Computed values

monoclinic Rh2Sn6Ge (C2/m)
functional: DFT-r2SCAN
atomic volume: 22.2 Å³ per atom

orthorhombic Mg3TiO5 (Pbam)
functional: DFT-r2SCAN
atomic volume: 9.8 Å³ per atom

rhombohedral LuSc3O6 (R3)
functional: DFT-r2SCAN
atomic volume: 12.4 Å³ per atom

trigonal Tl6Se2S (P31m)
functional: HSE06+D3
atomic volume: 29.3 Å³ per atom

rhombohedral Zn2AlAsO6 (R3)
functional: r²SCAN+rVV10
atomic volume: 9.6 Å³ per atom

monoclinic SrCu2F6 (C2/m)
functional: DFT-r2SCAN
atomic volume: 14.5 Å³ per atom

monoclinic TiIn2Ge (P21)
functional: DFT-r2SCAN
atomic volume: 22.2 Å³ per atom

orthorhombic ZnInPTe (Pmn21)
functional: r²SCANh
atomic volume: 26.9 Å³ per atom

monoclinic Sn2WO7 (P21)
functional: r²SCAN+rVV10
atomic volume: 11.9 Å³ per atom

HoFe2SiC (Cmcm)
functional: DFT-r2SCAN
atomic volume: 13.4 Å³ per atom

monoclinic Ti2RuO (P21/m)
functional: DFT-r2SCAN
atomic volume: 12.7 Å³ per atom

cubic Zr3Co5Ni16 (P-43m)
functional: DFT-r2SCAN
atomic volume: 12.1 Å³ per atom

TiNb2O5 (R-3)
functional: r²SCAN+U
atomic volume: 12.5 Å³ per atom

tetragonal BaSr2PbO (P4/mmm)
functional: r²SCAN+rVV10
atomic volume: 29.1 Å³ per atom

rhombohedral MgAl2SiO6 (R-3)
functional: DFT-r2SCAN
atomic volume: 8.7 Å³ per atom

Mn3SnN antiperovskite
functional: DFT-r2SCAN
atomic volume: 13.7 Å³ per atom

trigonal Ti2C (P-3m1)
functional: DFT-r2SCAN
atomic volume: 13.3 Å³ per atom

trigonal BaZnO2 (P3121)
functional: DFT-r2SCAN
atomic volume: 16.8 Å³ per atom
experimental value: volume = 17.00 Å³/atom (diffraction)

orthorhombic Cu2O3 (Fdd2)
functional: r²SCAN+rVV10
atomic volume: 9.6 Å³ per atom

V2O5 (Pnma)
functional: r²SCAN+rVV10
atomic volume: 12.4 Å³ per atom
experimental value: V2O5 (Pmmn): volume = 12.80 Å³/atom (292 K, diffraction)

Ca2SiO4 (P4/mmm)
functional: DFT-r2SCAN
atomic volume: 10.6 Å³ per atom
experimental value: Ca2SiO4 (P21/c): volume = 12.24 Å³/atom (diffraction)

monoclinic Y2CoMn3O8 (Pm)
functional: DFT-r2SCAN
atomic volume: 12.5 Å³ per atom

La2Fe3Sn5 (P4/mnc)
functional: DFT-r2SCAN
atomic volume: 22.9 Å³ per atom

monoclinic YIn3O6 (C2)
functional: DFT-r2SCAN
atomic volume: 13.6 Å³ per atom